Simulation summary

compound; space group; case; experiment; theory; remark; result
Co2Si3W; P-4m2; ε_biax = +0.8% in the (001) plane; -; PBEsol; -; mean atomic volume 13.5 Å3/atom
BCu2Pd6; Fm-3m; ε_biax = +3% in the (001) plane; -; r²SCAN; doubtful; E_strain 7.807 meV atom⁻¹
CsHBr2; I4/mcm; -; -; LDA; -; mean atomic volume 30.8 Å3/atom
CsSr2BiO5; Immm; on the lattice of RbSr2BiO5; -; HSE06; -; "average nearest-neighbor distance 2.286 Å; average Cs-site bond length (10 nearest neighbors) 3.186 Å"
PtNi2CuTi4; P4mm; -; -; r²SCAN; -; formation energy -0.41 eV atom⁻¹
PtIn2; I4/mcm; -; PtIn2 (Fm-3m): volume = 21.48 Å³/atom (diffraction); PBEsol; -; mean atomic volume 20.1 Å3/atom
Br2GeI2Rb2; I4/mmm; ε_biax = +2% in the (001) plane; -; r²SCAN; -; mean atomic volume 40.8 Å3/atom
ordered Cd0.5Hg0.5Se0.25Te0.75; Cm; -; -; revPBE0; doubtful: it includes the strain energy of another functional's geometry; E − E(Amm2 ordering) -0.037 meV atom⁻¹
Se10TiW4; P-3m1; -; -; HSE06; doubtful: it includes the strain energy of another functional's geometry; formation energy -0.48 eV atom⁻¹
AlBa2Mg4Sn3; P-4m2; -; -; PBEsol; -; DOS within ~0.2 eV of E_F 0.344 states/eV per atom
ordered Cd0.2Zn0.8Se0.8Te0.2; R3m; -; -; BEEF-vdW; -; computed energy gap 0.00 eV
Mo5Ti; Cmmm; -; -; r²SCAN; -; "DOS within ~0.2 eV of E_F 0.444 states/eV per atom; Voigt–Reuss–Hill shear modulus 108.6 GPa; Young's modulus E in the Hill approximation 283.7 GPa; isotropic Poisson ratio (VRH) 0.307; v_L (polycrystal) 6.448 km s⁻¹; polycrystalline shear wave velocity 3.405 km s⁻¹"
NiO3Pt; R-3; -; -; MS-PBEl; -; max. atomic spin moment m_s 1.602 μ_B
CdTe (cadmium telluride); P-3m1; -; CdTe (cubic, F-43m): band gap = 1.45 eV; DSH; doubtful: the step to a band edge, which was taken from another method's bands, may not hold here; computed lowest direct bandgap 1.742 eV
NiNb2O6 (nickel niobate); P42/mnm; -; -; r²SCAN; -; formation energy -2.52 eV atom⁻¹
Fe3IrN; Pm-3m; -; -; AM05; -; "DOS within ~0.2 eV of E_F 1.109 states/eV per atom; spin polarization ratio near the Fermi energy -9.36 %; max. atomic spin moment m_s 1.891 μ_B"